Simulation summary

Li2MnBr2Cl2 (Cmmm), 1 + 1 superlattice
functional: HISS
theoretical band gap: 5.37 eV

Mg2Ag2AsP (P4mm), 3 + 3 superlattice
functional: DFT-HSE06
formation energy per atom: -0.35 eV atom⁻¹

Cu2TlInSe4 (I-4), 1 + 1 superlattice
functional: PET-OMat-S (machine-learned potential)
incompressibility: 50 GPa

cubic TiS2 (Fd-3m)
functional: DFT-r2SCAN
unit cell dimension a: 9.809 Å
ρ: 3.152 g/cm³
mean nearest-neighbour distance: 2.428 Å
average distance d_avg from S to the 3 nearest atoms: 2.428 Å
experiment: TiS2 (P-3m1): density 3.22 g/cm³ (approximate)

VCuAl (P4/nmm)
functional: DFT-PBEsol
volume: 13.2 Å^3/atom

TiIr2Cu (P4/mmm)
functional: MS-PBEl
remark: doubtful: the average over energy may be far from the value at the Fermi level itself, and can even change the other way
density of states within about 0.4 eV of the Fermi energy: 0.707 states/eV per atom

CdZnS2 (R3m)
functional: DFT-PBEsol
conduction-band effective mass: 0.14 m_e

TaNb3Co2Ni2 (I4mm), 1 + 1 superlattice
functional: SevenNet-l3i5 (machine-learned potential)
incompressibility: 253 GPa

VWNi8 (Pmmn), 2 + 2 superlattice
functional: MACE-MPA-0 (machine-learned potential)
isotropic shear modulus μ (Hill approximation): 84.98 GPa
Young's modulus E in the Hill approximation: 224.4 GPa
Poisson's ratio ν_H in the Hill approximation: 0.320
polycrystalline longitudinal elastic wave velocity v_l: 5.636 km/s
aggregate shear-wave velocity V_S: 2.899 km/s
Θ_D (elastic): 427.4 K

SbNbO4 (Cmc21)
functional: M06
energy at which optical absorption first reaches 10 per micrometre: 4.704 eV
reflectivity at 589 nm: 14.54 %
index of refraction at 589 nm: 2.232
imaginary part of the refractive index at 589 nm: 0.000
index of refraction at 193 nm: 2.864
imaginary part of the refractive index at 193 nm: 1.502
experiment: SbNbO4 (stibiocolumbite, Pna21): refractive index 2.4588 (at 589 nm, greatest principal value, natural mineral, may contain Ta)

1T-NbSe2 (P-3m1)
functional: GFN1-xTB (tight binding)
density of states within about 0.4 eV of the Fermi energy: 1.038 states/eV per atom

dreyerite (BiVO4)
functional: DFT (LDA)
remark: doubtful: it includes the strain energy of another functional's geometry
formation energy per atom: -2.28 eV atom⁻¹

InNbO4 (Cmcm)
functional: DFT-r2SCAN
ρ: 5.076 g/cm³
mean nearest-neighbour distance: 1.890 Å
unit cell dimension a: 6.014 Å
b: 8.875 Å
cell length c: 6.662 Å
average distance d_avg from Nb to the 4 nearest atoms: 1.855 Å

Y4CdPdAg2 (P4/mmm), 1 + 1 superlattice
functional: PET-OMAD-S (machine-learned potential)
formation energy per atom: -0.48 eV atom⁻¹

VCrW6 (Pmmn), 2 + 2 superlattice
functional: SevenNet-0 (machine-learned potential)
isotropic shear modulus μ (Hill approximation): 37.54 GPa
Young's modulus E in the Hill approximation: 108.0 GPa
Poisson's ratio ν_H in the Hill approximation: 0.438
polycrystalline longitudinal elastic wave velocity v_l: 4.577 km/s
aggregate shear-wave velocity V_S: 1.520 km/s
Θ_D (elastic): 206.9 K

RbCuC2 (P42/mmc)
functional: DFT-HSE06
ρ: 2.764 g/cm³
mean nearest-neighbour distance: 1.913 Å
unit cell dimension a: 4.942 Å
cell length c: 8.511 Å
average distance d_avg from Rb to the 8 nearest atoms: 3.320 Å
experiment: a = 4.918 Å (X-ray powder diffraction)

Sc3BiS2 (Immm)
functional: DFT-PBEsol
volume: 20.1 Å^3/atom

cubic CaGeO3 perovskite
functional: DFT-PBEsol
formation energy per atom: -2.29 eV atom⁻¹
experiment: CaGeO3 (triclinic, P-1): formation enthalpy -1285.3 kJ/mol (298 K)

Cs2Au2TeSe (C2/m), 2 + 2 superlattice
functional: DFT-PBEsol
conduction-band effective mass: 0.35 m_e

CuAl5 (P4/mmm)
functional: DFT-HSE06
remark: doubtful: it includes the strain energy of another functional's geometry
formation energy per atom: -0.05 eV atom⁻¹

NaCdInS3 (Cm)
functional: DFT-PBEsol
volume: 26.0 Å^3/atom

CuAuS2F2 (P2/m), 1 + 1 superlattice
functional: rVV10
density of states within about 0.4 eV of the Fermi energy: 0.594 states/eV per atom

Ti2W4MnCo (P-4m2), 1 + 1 superlattice
functional: MACE-MPA-0 (machine-learned potential)
incompressibility: 230 GPa

VPdPt4 (C2/m)
functional: OFR2
remark: doubtful: it includes the strain energy of another functional's geometry
formation energy per atom: -0.31 eV atom⁻¹

Sr4Pt2AuZn (P-6m2)
functional: r²SCAN+SOC
remark: doubtful: it includes the strain energy of another functional's geometry
formation energy per atom: -0.63 eV atom⁻¹

RhPtAg (P2/m), 1 + 1 superlattice
functional: DFT-r2SCAN
ρ: 14.69 g/cm³
mean nearest-neighbour distance: 2.716 Å
unit cell dimension a: 4.775 Å
b: 2.753 Å
cell length c: 6.978 Å
angle between the a and c axes of the conventional cell: 90.28 deg

SrAu2Sn2 (P4/nmm)
functional: SCAN
remark: doubtful: it includes the strain energy of another functional's geometry
formation energy per atom: -0.72 eV atom⁻¹

Ta2W (P4/mmm)
functional: PET-OMAD-S (machine-learned potential)
volume: 16.9 Å^3/atom

CdHgRu4P2 (Amm2), 1 + 1 superlattice
functional: DFT (LDA)
remark: doubtful: it includes the strain energy of another functional's geometry
formation energy per atom: -0.28 eV atom⁻¹

SrH2S2, freestanding sheet, two layers, turned 180°, H over S
functional: HSE12s
theoretical band gap: 4.87 eV

HfZr2AlN (Cmcm)
functional: DFT-PBEsol
volume: 16.9 Å^3/atom

Cu2AlGaO4 (P2/c), 2 + 2 superlattice
functional: TPSS
conduction-band effective mass: 0.57 m_e